Computed values

1. BP (boron phosphide) (P-6m2): HSE06@PBE calculated band gap 1.0 eV [experiment: BP (adamantine, F-43m): band gap 2.0 eV (300 K)]
2. La3Ge2N3O4 (Immm): optB88-vdW calculated band gap 0.2 eV
3. ZrS2 (P-3m1), -2.25% biaxial strain in the (0001) plane, other dimensions held: DFT-LDA calculated band gap 0.3 eV [experiment: unstrained ZrS2 (P-3m1): band gap 1.7 eV]
4. HgZnS2 (P63mc): DFT (PBEsol) calculated band gap 0.4 eV
5. Bi3Sb (Cm), +2.25% uniaxial strain along [100]: DFT (PBE) calculated band gap 0.0 eV
6. Ta3Nb4N7 (C2/m), at 3 GPa: DFT (PBE) calculated band gap 0.0 eV
7. Sb4SeTe5 (R-3m), -2.25% biaxial strain in the (001) plane, other dimensions held: HSE06 hybrid DFT calculated band gap 0.0 eV
8. InAl2As3 (C222), +0.8% uniaxial strain along [010]: HSE06@PBE calculated band gap 1.8 eV
9. AgCrS2 (silver chromium disulfide) (P-3m1), on the lattice of NaCrS2: DFT (PBEsol) calculated band gap 0.3 eV
10. 2H-ScCuO2 (P63/mmc), at 3 GPa: LAK calculated band gap 2.7 eV [experiment: ScCuO2 (phase not stated) at ambient pressure: optical gap 3.3 eV]
11. WTa (P21/m): r2SCAN meta-GGA calculated band gap 0.0 eV
12. beta-InSe (P63/mmc), -1.5% biaxial strain in the (0001) plane: LDA (VWN) calculated band gap 0.4 eV [experiment: unstrained InSe (P63/mmc): band gap 1.28 eV]
13. Ga4Al2P3As3 (Cm), +2% uniaxial strain along [010]: DFT (PBEsol) calculated band gap 0.9 eV
14. Li2CdZnP2 (R3m): DFT (PBE) calculated band gap 1.1 eV
15. Ge7Si3 (R3m), at 0.5 GPa: GFN1-xTB (tight binding) calculated band gap 0.2 eV
16. Hf2ZrGeO8 (P2/m): HSE06 hybrid DFT calculated band gap 4.3 eV
17. WMoS4 (P-6m2), -1.5% biaxial strain in the (0001) plane: DFT-LDA calculated band gap 0.8 eV [experiment: unstrained WMoS4 (alloy, P63/mmc): band gap 1.4 eV (photoluminescence at ambient conditions)]
18. K2AgSbCl6 (Fm-3m): HSE03 calculated band gap 1.8 eV
19. YAl4N5 (I4/m): DFT (PBEsol) calculated band gap 2.3 eV
20. Hf2ZrO6 (Immm): HSE06 hybrid DFT calculated band gap 5.2 eV
21. TaFe6Si6 (P6/mmm): r2SCAN meta-GGA (remark: not the ground state) calculated band gap 0.0 eV
22. Mo3ReS8 (Imm2), -2% biaxial strain in the (010) plane: GFN1-xTB (tight binding) calculated band gap 0.0 eV
23. YAl3O6 (C2/m), -1.5% biaxial strain in the (001) plane: DFT (PBE) calculated band gap 4.6 eV
24. Nb4AsP3 (C2): r2SCAN meta-GGA calculated band gap 0.0 eV
25. HfTiO4 (hafnium titanate) (P-421m), -1% uniaxial strain along [100]: DFT (PBE) calculated band gap 2.3 eV [experiment: HfTiO4 (orthorhombic, Pbcn): optical gap 3.42 eV (film, annealed, indirect allowed transition, XPS Hf:Ti 0.38:0.62, optical absorption)]
26. ScNi6AsP3 (P-6m2): DFT-LDA calculated band gap 0.0 eV
27. 15R-silicon carbide (R3m): r2SCAN meta-GGA calculated band gap 2.3 eV [experiment: band gap 3.0 eV (15R, indirect)]
28. WMo3S4Se4 (P3m1), +1% biaxial strain in the (0001) plane: WC calculated band gap 0.3 eV
29. MgZnO2 (P-4m2), +0.75% biaxial strain in the (001) plane: GW (G0W0@PBE) calculated band gap 3.6 eV [experiment: Mg0.5Zn0.5O (alloy): band gap 4.5 eV (film)]
30. t-hafnia, -1% biaxial strain in the (001) plane: GW (G0W0@PBE) calculated band gap 6.2 eV [experiment: unstrained HfO2 (phase not stated): band gap 5.8 eV]
31. TaFeGe (P-62m), on the lattice of CrFeGe: r2SCAN meta-GGA calculated band gap 0.0 eV
32. SnSi9 (R3m): GFN1-xTB (tight binding) (remark: doubtful: the gap is so narrow that the bands may be crossed or inverted) calculated band gap 0.1 eV